DFT results

Ge$_{2}$Sb$_{2}$Se$_{5}$ (P$\bar{3}$m1); r²SCAN+rVV10; magnetization M 0.00 μB/atom
BeGeN2 (Pna21), (010) surface; DFT-r2SCAN; surface energy per unit area 2.13 J/m^2
roaldite (Fe$_{4}$N); DFT-r2SCAN; G-modulus 20 GPa; Young's modulus E 58 GPa [lab value: Young's modulus = 159 GPa (γ')]
TbMgCo$_{4}$ (F$\bar{4}$3m); DFT-r2SCAN (remark: 4f moments left out); magnetization M 0.93 μB/atom [lab value: net moment = 0.467 μB/atom (nearly saturated at 9 T, at 10 K, by magnetometry, on a polycrystal)]
MnCoAl2 (I4/mmm), (112) surface; DFT-r2SCAN; surface energy per unit area 1.71 J/m^2
NbVB$_{3}$ (Cmcm); DFT-r2SCAN; volume per atom 9.2 Å³ per atom
NaRh$_{2}$O$_{4}$ (Fd$\bar{3}$m), u: 5.3, double counting: following, bands: r2scan, kelvin: 600; r²SCAN+DMFT at 600 K with U = 5.3 eV; minimum of the magnetic-ion character at the VBM and at the CBM (DMFT, 0 if gapless or if the gap is set by a wide band) 0.00 %
ZrPdSn (F$\bar{4}$3m); DFT-HSE06; volume per atom 21.2 Å³ per atom [lab value: volume = 21.05 Å³/atom (diffraction)]
HoTi$_{2}$Ga$_{4}$ (I4/mmm), nonmagnetic calculation; DFT-r2SCAN; formation energy per atom -0.60 eV/atom
NaCl-type SnTe; r²SCAN+rVV10; formation energy per atom -0.28 eV/atom [lab value: formation enthalpy = -61 kJ/mol (cubic)]
TiCr$_{2}$Ni$_{9}$ (P4/mmm); DFT-PBEsol; volume per atom 10.9 Å³ per atom
Ba$_{4}$P$_{2}$O (I4/mmm); derived from diffusion Monte Carlo on cohesion (with LDA's fixed nodes) and from the RPA on formation and cohesion (on r²SCAN's orbitals); RPA underestimation of the cohesive energy 0.08 eV/atom
Li$_{2}$SiO$_{3}$ (Cmc2$_{1}$); DFT-r2SCAN; crystal density 2.55 g/cm3; energy relative to the most stable decomposition products -42 meV per atom; atomisation energy per atom 5.44 eV/atom [lab value: density = 2530 kg/m³ (298 K, theoretical density)]
NbNi$_{15}$Sb$_{4}$ (P4/mmm); DFT-r2SCAN; volume per atom 12.5 Å³ per atom
CoSn (P213); DFT-PBEsol; compression modulus 151 GPa
ScInTe$_{3}$ (R3m); r²SCAN+rVV10; energy per unit area required to peel a layer from the bulk 22.8 meV Å⁻²